DFT results

Compound & Space group & Case & Method & Remark & Result & experiment \\
\hline
rocksalt zirconium monophosphide & - & - & DFT (PBEsol) & - & DOS near E_F (about ±0.2 eV) 0.457 states/eV per atom; average Fermi velocity 7.848 10⁵ m/s; direction-averaged Drude plasma frequency 6.578 eV; direction-averaged resistivity scaling figure of merit (ρ_0λ) 9.515 10⁻¹⁶ Ω m² & - \\
gamma′-TaCo3 & - & (001) biaxial strain, ε = -0.75% & r2SCAN meta-GGA & - & DOS near E_F (about ±0.2 eV) 0.684 states/eV per atom; average Fermi velocity 3.034 10⁵ m/s; elastic strain energy 1.875 meV atom⁻¹; mean in-plane stress σ_∥ (positive = tensile) -3.460 GPa & - \\
ZrSnS2Te2 & P3m1 & - & SCAN+rVV10 & - & DOS near E_F (about ±0.2 eV) 0.204 states/eV per atom & - \\
TaNb2Al & P4/mmm & - & r2SCAN meta-GGA & - & DOS near E_F (about ±0.2 eV) 0.578 states/eV per atom; direction-averaged Drude plasma frequency 3.915 eV; intraband plasma frequency ω_p (E ∥ ab) 3.729 eV; ω_p ∥ c 4.262 eV; direction-averaged resistivity scaling figure of merit (ρ_0λ) 14.57 10⁻¹⁶ Ω m²; ab-plane ρ × λ 16.80 10⁻¹⁶ Ω m² & - \\
L12 TiNi3 & - & - & DFT (PBEsol) & - & DOS near E_F (about ±0.2 eV) 0.458 states/eV per atom; average Fermi velocity 1.988 10⁵ m/s; G_H 109.9 GPa; Young's modulus (Voigt–Reuss–Hill average) 281.9 GPa; elastic constant C11 325.2 GPa; elastic constant C12 162.0 GPa & - \\
Fe4HfSi3 & P4/mmm, no. 123 & - & LDA (VWN) & - & DOS near E_F (about ±0.2 eV) 0.371 states/eV per atom & - \\
platinum & Fm-3m, no. 225 & ε_[111] = +2%, uniaxial & r2SCAN meta-GGA & - & DOS near E_F (about ±0.2 eV) 1.726 states/eV per atom; average Fermi velocity 4.317 10⁵ m/s; direction-averaged Drude plasma frequency 8.950 eV; intraband plasma frequency ω_p (E ∥ ab) 9.172 eV; ω_p ∥ c 8.488 eV; direction-averaged resistivity scaling figure of merit (ρ_0λ) 3.643 10⁻¹⁶ Ω m² & unstrained Pt (Fm-3m): plasma energy = 5.1 eV, plasma energy = 5.15 eV (Drude fit by eye to infrared optical constants); unstrained Pt (fcc, Fm-3m): plasma energy = 5.15 eV (optical) \\
CrAsSiO & P4/nmm & - & MS-PBEl & doubtful & DOS near E_F (about ±0.2 eV) 0.190 states/eV per atom & - \\
L10 PdCd & - & - & DFT (PBEsol) & - & DOS near E_F (about ±0.2 eV) 0.244 states/eV per atom; average Fermi velocity 11.10 10⁵ m/s; direction-averaged Drude plasma frequency 7.067 eV; intraband plasma frequency ω_p (E ∥ ab) 6.200 eV; ω_p ∥ c 8.541 eV; direction-averaged resistivity scaling figure of merit (ρ_0λ) 11.61 10⁻¹⁶ Ω m² & - \\
La4SiSeS2 & P2/m, no. 10 & - & DFT (PBEsol) & - & DOS near E_F (about ±0.2 eV) 0.416 states/eV per atom; G_H 41.10 GPa; Young's modulus (Voigt–Reuss–Hill average) 104.5 GPa; Poisson's ratio (Hill) 0.272; v_L (polycrystal) 4.792 km/s; polycrystalline transverse sound velocity 2.683 km/s & - \\
AuSn & P21/m, no. 11 & - & HSE06 hybrid DFT & - & DOS near E_F (about ±0.2 eV) 0.340 states/eV per atom; average Fermi velocity 11.49 10⁵ m/s & - \\
A15 Mo3Ir & - & - & BEEF-vdW & - & DOS near E_F (about ±0.2 eV) 1.193 states/eV per atom & - \\